Compound; Space group; System; Theory; Remark; Calculated VBM–CBM gap [eV]; experimental value
vacancy-ordered double perovskite cesium hexabromoplatinate; -; -; HSE06@PBE; -; 2.4; optical gap = 1.88 eV (powder)
As2LaPd2; No. 69; -; DFT-PBE; -; 0.0; As2LaPd2 (ThCr2Si2 type, collapsed tetragonal, I4/mmm): band gap = 0 eV (a metal, no gap)
calcium; -; (110) film, thickness: approx. 10 Å; DFT-r2SCAN; -; 0.0; -
CaMgSi; Pnma; (001) surface, 16.5 Å film; DFT-HSE06; doubtful: the step to a band edge, which was taken from another method's bands, may not hold here; 0.4; bulk CaMgSi (Pnma): band gap = 0.26 eV (photoemission)
CoCu; No. 166; -; DFT-PBE; -; 0.0; -
rock-salt thallium bromide; -; (110) slab, 9.3 Å thick; PW91; -; 2.7; bulk TlBr (cubic, Pm-3m): band gap = 2.68 eV (298 K)
CCl2N2Sr2; No. 12; -; HSE06@PBE; -; 5.5; -
alpha-lithium aluminate; -; -; DFT-r2SCAN; -; 7.2; -